Computed values

According to r2SCAN, AlBN2 in R3m (remark: doubtful) has a lattice contribution to the c-axis thermal conductivity at 300 K of 34.55 W/(m K).
At the r2SCAN level, rhombohedral MgCN2 in No. 166 (remark: doubtful) shows a lattice contribution to the c-axis thermal conductivity at 300 K of 31.20 W/(m K).
According to r2SCAN, rhombohedral Cd2Zn3S2Te3 in No. 160 (remark: doubtful) has a lattice contribution to the c-axis thermal conductivity at 300 K of 2.090 W/(m K).
At the PBEsol level, rhombohedral Cd5S2Se2Te in No. 160 (remark: doubtful) shows a lattice contribution to the c-axis thermal conductivity at 300 K of 2.532 W/(m K).
According to r2SCAN, trigonal Mg3Cd2ZnTe6 in No. 156 (remark: doubtful) has a lattice contribution to the c-axis thermal conductivity at 300 K of 3.046 W/(m K).
According to PBEsol, MgHg2Zn3Te6 in P3m1 (remark: doubtful) has a lattice contribution to the c-axis thermal conductivity at 300 K of 1.198 W/(m K).
According to rev-vdW-DF2, rhombohedral MgBr2 in No. 166 (remark: doubtful) has a lattice contribution to the c-axis thermal conductivity at 300 K of 0.887 W/(m K).
At the r2SCAN level, rhombohedral YAsO3 in No. 160 (remark: doubtful) shows a lattice contribution to the c-axis thermal conductivity at 300 K of 6.509 W/(m K).
According to r2SCAN, ferroelectric LiTaO3 in R3c has a lattice contribution to the c-axis thermal conductivity at 300 K of 8.343 W/(m K). In experiments on it, the thermal conductivity is 4.2 W/(m K) (single crystal).
According to PBEsol, InGaAlN3 in P63mc (remark: doubtful: two programs disagree under PBEsol) has a lattice contribution to the c-axis thermal conductivity at 300 K of 41.81 W/(m K).
According to PBEsol, tetragonal Y2O2Te in No. 139 (remark: doubtful) has a lattice contribution to the c-axis thermal conductivity at 300 K of 1.215 W/(m K).
According to PBEsol, trigonal Mg2Zn4S3Te3 in No. 156 (remark: doubtful) has a lattice contribution to the c-axis thermal conductivity at 300 K of 2.585 W/(m K).
At the r2SCAN level, BeHg2Zn2S5 in R3m (remark: doubtful) shows a lattice contribution to the c-axis thermal conductivity at 300 K of 0.519 W/(m K).
At the PBEsol level, PbCdSSe in P3m1 (remark: doubtful) shows a lattice contribution to the c-axis thermal conductivity at 300 K of 1.957 W/(m K).
According to PBEsol, rhombohedral B4P2AsSb in No. 160 (remark: doubtful) has a lattice contribution to the c-axis thermal conductivity at 300 K of 69.04 W/(m K).
According to r²SCAN+D3(BJ), 1T-HfSe2 (remark: doubtful) has a lattice contribution to the c-axis thermal conductivity at 300 K of 1.827 W/(m K).
At the PBEsol level, hexagonal MoN2 in No. 187 (remark: doubtful: two programs disagree under PBEsol) shows a lattice contribution to the c-axis thermal conductivity at 300 K of 175.3 W/(m K).
At the r2SCAN level, Mg2Zn3SSe4 in R3m (remark: doubtful) shows a lattice contribution to the c-axis thermal conductivity at 300 K of 7.809 W/(m K).
According to rev-vdW-DF2, hexagonal ordered Ge0.5Si0.5C in No. 187 (remark: doubtful: two programs disagree under rev-vdW-DF2) has a lattice contribution to the c-axis thermal conductivity at 300 K of 2.030 W/(m K).
At the PBEsol level, InSiCN in P3m1 (remark: doubtful) shows a lattice contribution to the c-axis thermal conductivity at 300 K of 89.53 W/(m K).
At the r2SCAN level, rhombohedral Sc4In3N7 in No. 160 (remark: doubtful: two programs disagree under PBEsol) shows a lattice contribution to the c-axis thermal conductivity at 300 K of 7.237 W/(m K).
According to r2SCAN, tetragonal LiGaO2 in No. 141 (remark: doubtful: two programs disagree under PBEsol) has a lattice contribution to the c-axis thermal conductivity at 300 K of 8.678 W/(m K). In experiments on LiGaO2 (Pna21), the thermal conductivity is 17 W/(m K) (single crystal, 295 K, 3-omega).
According to PBEsol, rhombohedral ordered Hg0.5Zn0.5Te in No. 160 (remark: doubtful) has a lattice contribution to the c-axis thermal conductivity at 300 K of 1.939 W/(m K).
At the r²SCAN+rVV10 level, r-BN in R3m (-1% uniaxial strain along [11-20]) (remark: doubtful: two programs disagree under rev-vdW-DF2) shows a lattice contribution to the c-axis thermal conductivity at 300 K of 8.837 W/(m K). As measured, unstrained BN (hexagonal (α-BN), P63/mmc) has a thermal conductivity of 2.9 W/(m K) (along c).